DFT results

With r2SCAN+rVV10, we obtain for ordered Hg0.5Cd0.5S in R-3m, #166 an atomic volume of 25.9 Å3/atom.
Calculations on La2Os2I in P63/mmc with r2SCAN+rVV10 yield an atomic volume of 28.7 Å3/atom.
With r²SCAN, we obtain for Na2Al2Si3O10·2H2O in Fdd2 an atomic volume of 12.2 Å3/atom. When Na2Al2Si3O10·2H2O (Fdd2) is measured, the volume is 12.29 Å³/atom (293 K, diffraction).
Calculations on Fe8InZr3 in P-4m2, #115 with r²SCAN yield an atomic volume of 14.7 Å3/atom.